First-principles data

1. monoclinic ordered CsPbCl1.5Br1.5 [Cm]: LDA hole mass (harmonic mean over directions) 0.189 m_e
2. cubic Fe [Im-3m], -1.6% biaxial strain in the (001) plane: LDA density of states within about 0.2 eV of the Fermi level 1.061 states/eV per atom, mean Fermi velocity 4.202 10⁵ m/s, spin polarisation near the Fermi level 28.27 %, largest spin moment on one atom 1.922 μB, energy relative to the unstrained cell 5.639 meV/atom, mean in-plane stress, positive in tension -5.305 GPa [expt.: unstrained Fe (Im-3m): ordered moment = 2.2 μB (for Fe, neutron scattering)]